Computed values

AuCuGe₂ (Pmn2₁, #31) / GGA-PBEsol / formation enthalpy: 0.06 eV atom⁻¹
SnGeSi₂O₈ (P2/m, #10), +1% uniaxial strain along [010] / SevenNet-0 (machine-learned potential) / elastic strain energy: 1.112 meV per atom / uniaxial tensile stress (negative in compression): 3.687 GPa
SnSi₃Ge₄ (Cm, #8), +0.8% biaxial strain in the (001) plane / PET-MAD-S 1.6 (machine-learned potential) / elastic strain energy: 1.485 meV per atom / half-trace of the in-plane stress tensor (compression negative): 1.228 GPa
In₃Ag₇ (P3m1, #156), -2.25% biaxial strain in the (0001) plane / PBE+D3(BJ) (remark: doubtful) / elastic strain energy: 9.299 meV per atom
HZO (I4₁/a, #88) / GGA-PBEsol / energy per atom referenced to the Pban structure: 0.140 meV per atom
GaInN₂ (P3m1, #156) / PET-OMat-S (machine-learned potential) / minimum optical phonon frequency ω_min at the Γ point (imaginary modes negative): 111.0 1/cm
LiAlO2 (P41212), +1.6% biaxial strain in the (001) plane / rigid-ion Morse (force field) / volume per atom: 10.2 Å^3/atom [experimental value: unstrained LiAlO2 (P41212): volume = 10.43 Å³/atom (345 K, diffraction)]
Sr3HfTiO7 (I4mm), +1.5% uniaxial strain along [001], other dimensions held / GGA-PBEsol / elastic strain energy: 2.292 meV per atom / uniaxial tensile stress (negative in compression): 3.821 GPa
TaTi₂N₃ (Immm, #71) / AM05 / D(E) averaged from about 0.2 eV below to about 0.2 eV above EF: 0.403 states/eV per atom
CuPt-ordered Ga2AsSb (R3m) / GGA-PBE (remark: doubtful) / D(E) averaged from about 0.2 eV below to about 0.2 eV above EF: 0.020 states/eV per atom
GeSc₂SeTe₃ (Imm2, #44), +3% uniaxial strain along [001], other dimensions held / PET-OMAD-S (machine-learned potential) / elastic strain energy: 5.704 meV per atom / uniaxial tensile stress (negative in compression): 1.984 GPa
zirconium disilicide (I4/mmm, #139) / GGA-PBE / volume per atom: 16.5 Å^3/atom [experimental value: ZrSi2 (Cmcm): volume = 16.79 Å³/atom (diffraction)]
AuInCr4Se8 (F-43m) / LDA / magnetization M: 0.85 μB/atom
ZnMgO₂ (Pmc2₁, #26), +1.6% uniaxial strain along [100], other dimensions held / LDA / electron effective mass m*: 0.27 m_0
molybdenum diphosphide (C2/m, #12) / LDA / volume per atom: 14.2 Å^3/atom
SnWS2Se2 (P3m1) / PBE+D3(BJ) / D_calc: 6.964 g/cc / avg. NN distance rNN: 2.553 Å / lattice parameter a: 3.424 Å / c lattice constant: 12.32 Å / mean distance d_avg of the 6 nearest atoms from the W site: 2.519 Å